With r2SCAN+rVV10, we obtain for the (331) surface of PtTl2 in Fm-3m a surface energy of 0.8 J/m².

With r2SCAN meta-GGA, we obtain for CsInO<sub>2</sub> in I-42d an electronic permittivity by r2SCAN of 3.54.

Measurements on NaLiCO3 (P1) find a volume of 10.78 Å³/atom (295 K, diffraction). Calculations on lithium sodium carbonate (NaLiCO<sub>3</sub>) in C2/m with r2SCAN meta-GGA yield a volume of 10 Å³ per atom.

Calculations on CdTe grown at 1000 °C (anion share 1) with Na at a doping level of 10^19.6 cm⁻³ with VASP (PBEsol) yield a log10 of the holes per cm³ of 19.40 and a log10 of the compensating charge per cm³ of 18.73.

With r2SCAN meta-GGA, we obtain for the (01-11) surface of Li<sub>2</sub>SrO<sub>2</sub> in P-3m1 an ionization potential of 4.0 eV.

With r2SCAN with broken-symmetry determinants, we obtain for OV (q = 0) in 3C-SiC with one back C and strain components (−1%, −1%, −1%) a zero-spin state above the triplet of 0.12 eV.

With r2SCAN meta-GGA, we obtain for normal spinel magnesium indium oxide a volume of 13 Å³ per atom.

Experiment gives SrCu2O2 (I41/amd) a band gap of 3.3 eV (298 K). With DD-r2SCANH with spin-orbit coupling, we obtain for SrCu2O2 in I41/amd a calculated band gap of 3.5 eV.

Measurements on FeAsO4 (P21/c) find an ordered moment of 4.01 μB (for Fe, 4.2 K, time-of-flight neutron powder diffraction). With r2SCAN+U, we obtain for FeAsO4 in P-1 a largest atomic moment of 3.87 μB, a magnetisation of 0.00 T and a lead of parallel spins over the best other order of -30 meV per magnetic atom.

With r2SCAN meta-GGA, we obtain for RhSbTe in P2<sub>1</sub>3 a net magnetic moment of 0.0 μB per atom.

Calculations on threefold vacancy beside Y in polar HfO2 at Δμ(O) = −2 eV with VASP (PBEsol, Makov-Payne) yield a depth of the first electron of 1.61 eV, a relaxation energy of the first electron of 1.01 eV, an optical depth of the first electron of 2.62 eV and a binding energy of 0.913 eV.

With r2SCAN meta-GGA, we obtain for Th<sub>3</sub>RhIr<sub>2</sub>Sn<sub>3</sub> in P-6 a formation energy of -1.0 eV per atom.

Calculations on the (130) surface of La2ThBi3 in Immm with r2SCAN+rVV10 yield a surface energy of 0.7 J/m².

Calculations on the (10-11) surface of LiAc<sub>2</sub>Ir<sub>3</sub> in R-3m with DFT (PBE) yield a surface energy of 1.1 J/m².

With r2SCAN meta-GGA, we obtain for Si: the Si(001) surface with 1 N and 1 H added, and 3 Si removed, structure a7bda8 an energy from the start of -1.96 eV.

Calculations on thorium silicate (ThSiO<sub>4</sub>) in P2<sub>1</sub>/c with HSE06 hybrid DFT yield a calculated least direct gap of 7.09 eV.

With r2SCAN+U, at the ground state's structure, we obtain for rubidium fluorosilicate (Rb<sub>2</sub>SiF<sub>6</sub>) in P-3m1 an estimated depth of Eu²⁺'s 5d level below the conduction band of 1.42 eV.

Calculations on TlAc<sub>2</sub>I<sub>2</sub> in R-3m with vdW-DF3-opt2 yield a density of 7.22 g/cm³, an energy above competing phases of 54 meV/atom and a states at Fermi level of 0.50 per eV per atom.

Calculations on defect chalcopyrite CdAl<sub>2</sub>Te<sub>4</sub> with r2SCAN meta-GGA yield a volume of 33 Å³ per atom.

Calculations on Lu3CSb in Pm-3m with r2SCAN meta-GGA yield a density of 10.43 g/cm³, an energy above competing phases of 63 meV/atom, a cohesive energy of 5.36 eV/atom and a states at Fermi level of 0.50 per eV per atom.

Calculations on cadmium oxide (CdO) in Fm-3m with DFT (PBE) yield a net magnetic moment of 0.0 μB per atom.

Experimentally, LiBO2 (P21/c) has an optical gap of 7.56 eV (vacuum-UV transmission cutoff). With r2SCAN meta-GGA, we obtain for γ-lithium metaborate a calculated band gap of 8.1 eV.

With r2SCAN+rVV10, we obtain for the (10-10) surface of LiYSi in P-62m a surface energy of 1.5 J/m².

With r2SCAN+rVV10, we obtain for HgBeO<sub>2</sub> in P4<sub>2</sub>/mmc a volume of 22 Å³ per atom.

With r2SCAN meta-GGA, we obtain for AgCuZnCl<sub>4</sub> in Pc a formation energy of -0.9 eV per atom.

With r2SCAN meta-GGA, we obtain for the (11-20) surface of PbMo6S8 in R-3 a work function of 5.3 eV.

With r2SCAN+rVV10, we obtain for Cs<sub>2</sub>ZrB<sub>6</sub>O<sub>12</sub> in R-3 a volume of 13 Å³ per atom.

Calculations on pyrochlore lanthanum stannate with r2SCAN meta-GGA yield a net magnetic moment of 0.0 μB per atom.

With VASP (PBE+U), we obtain for the Ba–O defect in a layer of Ga<sub>18</sub>In<sub>18</sub>N<sub>36</sub> of thickness 8 nm a level above the valence edge of 0.6068 eV and a barrier to electron capture of 0.234 eV.

With r2SCAN+rVV10, we obtain for Sc<sub>3</sub>Te<sub>4</sub>I in Cm a volume of 31 Å³ per atom.

Calculations on PdAu<sub>2</sub>TiO<sub>6</sub> in C2/m with r2SCAN meta-GGA yield an electronic permittivity by r2SCAN of 6.81.

Calculations on the (201) surface of Ca<sub>2</sub>Au<sub>2</sub>Pb in P4/mbm with DFT (PBE) yield a work function of 3.3 eV.